| compound | space group | case | method | remark | result | experiment |
|---|---|---|---|---|---|---|
| GaCl | C2/m, monoclinic | neutral vacant Cl site, 32-atom cell | rVV10 | - | mean outward shift of the defect site's first shell of neighbours 0.566 Å; largest shift of a host atom 1.548 Å | - |
| Mg2V2O7 | C2/c, monoclinic | - | vdW-DF3-opt2 | - | calculated widest gap near the Fermi level 3.145 eV; calculated gap between filled and empty levels 3.145 eV | - |
| Lu2AuCu | Pmc21 | - | r2SCAN+SOC | doubtful: it includes the strain energy of another functional's geometry | formation energy -0.63 eV per atom | - |
| TiRh2Sn | I4/mmm, tetragonal | (100)-oriented surface, 8.2 Å film | vdW-DF3-opt2 | - | density of states within about 0.2 eV of the Fermi level 0.826 states/eV per atom | - |
| Au2Cu3 | I4/mmm, tetragonal | (101)-oriented surface, 9.0 Å film | AM05 | doubtful: it includes the strain energy of another functional's geometry | surface energy 1.81 J/m² | Cu0.6Au0.4 (alloy): mean surface energy 0.93 J/m² (1123 K) |
| PdS | P42/mmc | (101) surface, 12.1 Å film | r2SCAN+rVV10 | - | calculated band gap 0.29 eV | bulk PdS (P42/m): band gap 1.6 eV |
| RbCaBrI2 | P21/m, monoclinic | (010)-oriented surface, 6.9 Å film | r2SCAN+SOC | doubtful: it includes the strain energy of another functional's geometry | surface energy 0.23 J/m² | - |
| LuFe4Al8 | I4/mmm, tetragonal | neutral vacant Al site (14-fold site), 26-atom cell | r2SCAN | doubtful | net spin moment of the cell 14.58 μB | - |
| monoclinic Rb2MoO4 | - | N atom occupying an O lattice site (site 1 of 3), 1 in 16 | HSE06@PBE | - | calculated widest gap near the Fermi level 2.909 eV; calculated gap between filled and empty levels 2.091 eV; net spin moment of the cell 1 μB; largest spin moment on one atom 0.265 μB | - |
| Ag2HfP2 | C2/m, monoclinic | - | r2SCAN | doubtful: the average over energy may be far from the value at the Fermi level itself, and can even change the other way | density of states within about 0.4 eV of the Fermi level 0.111 states/eV per atom | - |
| Mg2C3 | Pnnm | - | DD-PBE0 | - | calculated widest gap near the Fermi level 2.726 eV; calculated gap between filled and empty levels 2.726 eV | - |
| V3Cr | Immm, orthorhombic | (010)-oriented surface, 8.3 Å film | r2SCAN | - | surface energy 2.83 J/m² | - |
| InGa5Sb3Bi3 | Pmm2 | - | BEEF-vdW | doubtful: it includes the strain energy of another functional's geometry | formation energy -0.05 eV per atom | - |
| Pt2Ni3 | I4/mmm, tetragonal | (101)-oriented surface, 5.3 Å film | CHGNet 0.3.0 (machine-learned potential) | - | surface energy 1.66 J/m² | - |
| Ca5SbP2 | Fmmm, orthorhombic | S atom occupying a P lattice site, 1 in 8 | HSE06 | - | density of states within about 0.4 eV of the Fermi level 0.247 states/eV per atom | - |
| Rb2CN2 | C2/m, monoclinic | neutral native Rb interstitial, 35-atom cell | SOGGA11 | - | calculated widest gap near the Fermi level 2.570 eV; calculated gap between filled and empty levels 0.061 eV | - |
| VB | P21/m | - | PET-MAD-S 1.6 (machine-learned potential) | - | volume 9.0 Å³ per atom | VB (Cmcm): volume 9.16 Å³/atom (295 K, diffraction) |
| Y4RhNi | C2/c, monoclinic | (010)-oriented surface, 13.1 Å film | r2SCAN | - | surface energy 0.89 J/m² | - |
| Y3PdCu2 | P4/mmm | (110) surface, 9.7 Å film | r2SCAN+rVV10 | - | surface energy 1.30 J/m² | - |
| TiCoCu | P4/nmm, tetragonal | Zn atom occupying a Cu lattice site, 1 in 8 | r2SCAN | doubtful: it includes the strain energy of another functional's geometry | substitution energy 0.07 eV | - |
| Ta10AlZn | C2/m | - | mBEEF | - | calculated band gap 0.00 eV | - |
| Ba3SiCl2 | Immm, orthorhombic | Te atom occupying a Cl lattice site, 1 in 10 | PBEsol+D3 | doubtful: it includes the strain energy of another functional's geometry | substitution energy 1.21 eV | - |
| TiSb2P2 | Amm2, orthorhombic | - | optB88-vdW | - | density of states within about 0.4 eV of the Fermi level 0.466 states/eV per atom | - |
| ordered W0.125Mo0.875 | P4/mmm, tetragonal | neutral Mo antisite on the W site, 32-atom cell, W-rich | HSE06 | doubtful: it includes the strain energy of another functional's geometry | formation energy 0.04 eV | - |
| SnI2 | C2/m, monoclinic | nanosheet, 1 layer | r2SCAN | - | ionization potential 6.02 eV | SnI2 (C2/m): ionisation energy 5.64 eV (film, UPS) |
| ScHf2Zr4Ti | P4/mmm, tetragonal | - | PBEsol | - | density of states within about 0.4 eV of the Fermi level 1.430 states/eV per atom | - |
| trirutile Ta2VO6 | - | P atom occupying an O lattice site (site 2 of 2), 1 in 24 | PBEsol | not the ground state | net spin moment of the cell 11 μB; largest spin moment on one atom 1.903 μB | - |
| YGaGe | P3m1, trigonal | (11-20)-oriented surface, 8.2 Å film | r2SCAN | - | density of states within about 0.2 eV of the Fermi level 0.405 states/eV per atom | - |
| Cs2ZnCl3F2 | Amm2, orthorhombic | - | LDA | doubtful: it relaxed to a cell whose proportions differ from the given one's by over 8% | formation energy -2.12 eV per atom | - |
| CdHg2S3 | Cmc21, orthorhombic | In atom occupying a Hg lattice site, 1 in 12 | HSE06 | - | calculated widest gap near the Fermi level 0.933 eV; calculated gap between filled and empty levels 0.000 eV | - |
| HfZrTiNi4As3P | Pm, monoclinic | - | SevenNet-0 (machine-learned potential) | - | formation energy -0.83 eV per atom | - |
| Li2SO4 | Cmcm, orthorhombic | - | HISS | - | calculated widest gap near the Fermi level 9.452 eV; calculated gap between filled and empty levels 9.452 eV | - |